Computed values

Formula & Space group & System & Method & Result & experiment \\
\hline
cubic LiMgPdPb & No. 216 & - & DFT-HSE06 & formation enthalpy -0.55 eV atom⁻¹ & - \\
orthorhombic IrCu₂Al₄ & No. 65 & - & v2-sregTM & mean density of states in a window of roughly ±0.2 eV centred on EF 0.246 states/eV per atom & - \\
tetragonal VNbTaO₆ & No. 102 & alternating spin-up and spin-down (001) planes & optPBE-vdW & net magnetization 0.00 μB per atom & - \\
monoclinic KHf₂PbO₆ & No. 15 & - & MACE-MPA-0 (machine-learned potential) & formation enthalpy -2.69 eV atom⁻¹ & - \\
cubic Hg₂C & No. 225 & - & WC & formation enthalpy 1.51 eV atom⁻¹ & - \\
RbTlP & C2/m & - & DFT-r2SCAN & density ρ 5.850 g cm⁻³; average nearest-neighbor distance 2.937 angstrom; a-axis lattice constant 11.71 angstrom; b 4.309 angstrom; c 8.427 angstrom; angle between the a and c axes of the conventional cell 121.1 degrees & - \\
monoclinic Mo₅Cu & No. 12 & - & MACE-MPA-0 (machine-learned potential) & formation enthalpy 0.31 eV atom⁻¹ & - \\
tetragonal TlTe & No. 140 & - & DFT-r2SCAN & lowest ω_opt(Γ) (< 0 if imaginary) 15.33 cm^-1 & - \\
Cd3ZnSSe3 & P3m1 & +0.75% uniaxial strain along [1-100] & OFR2 & calculated band gap 0.70 eV & - \\
monoclinic HfTiAu₂ & No. 12 & [100] axis strained uniaxially by +3.6% & HISS & mean density of states in a window of roughly ±0.2 eV centred on EF 0.281 states/eV per atom; spin polarisation in the vicinity of the Fermi level -3.63 %; largest local magnetic moment (spin contribution) 1.379 μB & - \\
cubic YZnAl₄ & No. 216 & - & AM05 & mean density of states in a window of roughly ±0.2 eV centred on EF 0.696 states/eV per atom & - \\
orthorhombic TiHf₂VO₈ & No. 21 & biaxially strained by +2% in the (100) plane & HSE12 & net magnetization 0.08 μB per atom & - \\
monoclinic Zn₂Sb₂O₇ & No. 12 & [001] axis strained uniaxially by -1.2% & QSGW & calculated band gap 5.11 eV & - \\
rhombohedral Ge₇Si₆C & No. 160 & at 12 GPa & DFT (LDA) & mean density of states in a window of roughly ±0.4 eV centred on EF 0.083 states/eV per atom & - \\
AgGaSe2 & Pmn21 & - & DFT-PBEsol & mean atomic volume 24.6 Å³/atom & AgGaSe2 (I-42d): volume = 24.42 Å³/atom (diffraction) \\
orthorhombic LiZrNO & No. 59 & - & DFT-r2SCAN & mean atomic volume 10.9 Å³/atom & - \\